With r²SCAN, we obtain for Nb3Pd4Si4 [#71] an electronic DOS in a window of about ±0.4 eV centered on the Fermi energy of 0.533 states/eV per atom.
Calculations on Mn2Cd5Ga [#55] with r2SCAN+rVV10 yield an electronic DOS in a window of about ±0.4 eV centered on the Fermi energy of 0.444 states/eV per atom, a degree of spin polarisation around EF of -32.90 % and a maximum spin magnetic moment on a single atom of 4.075 μ_B.
Calculations on TiV3S5Te3 [#156] with LDA yield an electronic DOS in a window of about ±0.4 eV centered on the Fermi energy of 0.698 states/eV per atom, a degree of spin polarisation around EF of -13.65 % and a maximum spin magnetic moment on a single atom of 0.740 μ_B.
Calculations on Fe3Se4 [#227] with HSE (remark: not the ground state) yield an electronic DOS in a window of about ±0.4 eV centered on the Fermi energy of 0.264 states/eV per atom, a degree of spin polarisation around EF of 94.03 % and a maximum spin magnetic moment on a single atom of 3.958 μ_B. Experimentally, Fe3Se4 (monoclinic Cr3S4 type, C2/m) has an ordered moment of 2.27 μB (powder, for Fe, 4.2 K, neutron diffraction).
With r²SCAN, we obtain for ZrTiIr4Cu2 [#123] (under biaxial strain of +2% in the (100) plane, other dimensions fixed) an electronic DOS in a window of about ±0.4 eV centered on the Fermi energy of 0.742 states/eV per atom, an E_strain of 18.08 meV atom⁻¹ and a direction-averaged in-plane stress σip (positive for tension) of 9.788 GPa.
With r²SCAN, we obtain for URu2Si2 [#139] (remark: not the ground state) an electronic DOS in a window of about ±0.4 eV centered on the Fermi energy of 0.810 states/eV per atom and a maximum spin magnetic moment on a single atom of 2.131 μ_B. In experiments on it, the ordered moment is 0.03 μB (for U, approximate saturation moment).
With LDA, we obtain for C4N5S3 [#2] (under 1.5 GPa) an electronic DOS in a window of about ±0.4 eV centered on the Fermi energy of 0.144 states/eV per atom.
Calculations on Ge2SSe3 [#2] with r2SCAN+D3(BJ) yield an electronic DOS in a window of about ±0.4 eV centered on the Fermi energy of 0.276 states/eV per atom.
With r²SCAN, we obtain for Y2ScFe9 [#166] an electronic DOS in a window of about ±0.4 eV centered on the Fermi energy of 0.830 states/eV per atom, a degree of spin polarisation around EF of -62.74 % and a maximum spin magnetic moment on a single atom of 2.632 μ_B.
With r²SCAN, we obtain for Co3Ru3Al5Ge [#35] an electronic DOS in a window of about ±0.4 eV centered on the Fermi energy of 0.442 states/eV per atom.
With GGA-PBEsol, we obtain for TaVO4 [Pmn21] an electronic DOS in a window of about ±0.4 eV centered on the Fermi energy of 0.409 states/eV per atom, a degree of spin polarisation around EF of 67.10 % and a maximum spin magnetic moment on a single atom of 1.720 μ_B.
Calculations on Zr4Cu3Ni5Sn4 [P-43m] with optB88-vdW yield an electronic DOS in a window of about ±0.4 eV centered on the Fermi energy of 0.353 states/eV per atom.
With HSE, we obtain for Hf4TeS [Amm2] an electronic DOS in a window of about ±0.4 eV centered on the Fermi energy of 0.338 states/eV per atom.
Calculations on LiCa5Cd5Sn [#44] with GAM yield an electronic DOS in a window of about ±0.4 eV centered on the Fermi energy of 0.579 states/eV per atom.
With GFN1-xTB (tight binding), we obtain for Nb4TeS7 [#156] (+3.38% shear deformation between [11-20] and [0001]) (remark: doubtful: it relaxed to a cell whose proportions differ from the given one's by over 8%) an electronic DOS in a window of about ±0.4 eV centered on the Fermi energy of 0.888 states/eV per atom, an E_strain of -21.96 meV atom⁻¹ and a τ_shear of 1.103 GPa.
Calculations on SnTe2 [#205] (-1.5% biaxial strain parallel to (111)) with r²SCAN (remark: doubtful) yield an electronic DOS in a window of about ±0.4 eV centered on the Fermi energy of 0.502 states/eV per atom.